DFT results

According to HSE06@PBE, orthorhombic MgSeO4 [Cmcm, No. 63] has a calculated electronic band gap of 4.91 eV.
At the DFT (PBE) level, monoclinic ordered Hf0.25Ti0.75O2 [Cm, No. 8] shows a calculated E_g^dir of 2.618 eV.
At the revPBE level, tetragonal NiFeMn2 [P4mm, No. 99] (+4.5% uniaxial strain along [100]) (remark: doubtful) shows a N(E) within ~0.2 eV of E_F of 1.117 states/eV per atom, an average v_F of 3.017 10⁵ m/s, a spin polarization near the Fermi level of 12.30 % and a highest spin magnetic moment among all atomic sites of 2.005 Bohr magnetons.
According to SevenNet-l3i5 (machine-learned potential), orthorhombic Bi2PbPt4Sb [Pmm2, No. 25] has a frequency of the lowest Γ-point optical mode (negative values denote imaginary frequencies) of 29.84 cm-1.
At the MACE-MPA-0 (machine-learned potential) level, TiO2-II (+1% uniaxial strain along [001]) shows an E(ε) − E(0) of 0.807 meV per atom and a uniaxial stress (+ tensile, − compressive) of 2.435 GPa.
At the DFT (PBEsol) level, cubic WLi2O4 [Fd-3m, No. 227] (-1.2% biaxial strain in the (001) plane) (remark: without LO-TO splitting) shows a highest optical phonon frequency at Γ of 929 cm-1.
According to PBE+D3(BJ), hexagonal MoTiSe4 [P-6m2, No. 187] (remark: doubtful) has a N(E) within ~0.2 eV of E_F of 0.228 states/eV per atom.
At the DFT (PBEsol) level, tetragonal Co4BC [I422, No. 97] (no spin) shows a N(E) within ~0.2 eV of E_F of 1.642 states/eV per atom and an energy difference ΔE relative to the calculation started from ferromagnetic (FM) order of 45.41 meV per Co atom.
At the SevenNet-0 (machine-learned potential) level, Au shows an incompressibility of 135 GPa. Experimentally, Au (Fm-3m) has a bulk modulus of 167 GPa (fcc, commercial purity).
At the DFT (PBEsol) level, SnGe2N4 [Imma] (remark: doubtful) shows a mean clamped-ion dielectric constant of 7.550 and a n_avg (long-wavelength limit, mean over directions) of 2.748.
According to DFT (PBE), orthorhombic In2ScYN4 [Fmmm, No. 69] (+3% uniaxial strain along [010], other dimensions held) has an orientationally averaged effective hole mass (harmonic average) of 0.492 m₀, an E(ε) − E(0) of 7.915 meV per atom and a uniaxial stress (+ tensile, − compressive) of 6.240 GPa.
At the B3LYP level, monoclinic GaCuSSe [Cc, No. 9] (+2.4% biaxial strain in the (100) plane, other dimensions held) shows a calculated electronic band gap of 1.52 eV. As measured, unstrained GaCuSSe (I-42d) has an optical gap of 1.92 eV (absorption).
At the DFT (PBEsol) level, a sheet of TaWS4 (+1.5% uniaxial strain in its plane, at right angles to a shortest lattice vector) shows a resulting in-plane strain in the transverse direction of -0.357 %.
At the DFT (PBEsol) level, trigonal ordered Mg0.25Zn0.75S [P3m1, No. 156] (-2.4% uniaxial strain along [0001]) shows a static relative permittivity of 8.3.
At the DFT (PBEsol) level, monoclinic Zn2Te3O8 [C2/c, No. 15] (+2% biaxial strain in the (001) plane) shows a length of lattice vector a of 12.83 Å, a cell parameter along the b axis of 5.313 Å, a unit cell dimension c of 11.52 Å, a mass per unit volume of 5.505 g/cm3, an average nearest-neighbor distance of 1.939 Å and a min. Zn–1NN distance of 2.014 Å. In the lab, Zn2Te3O8 (C2/c) shows a = 12.681, b = 5.2, c = 11.786 Å (single crystal, single-crystal X-ray diffraction, on the paper's own axes).
At the HSE06@PBE level, monoclinic ordered GeS0.5Te0.5 [Cm, No. 8] (-1% biaxial strain in the (100) plane) shows a calculated E_g^dir of 0.807 eV.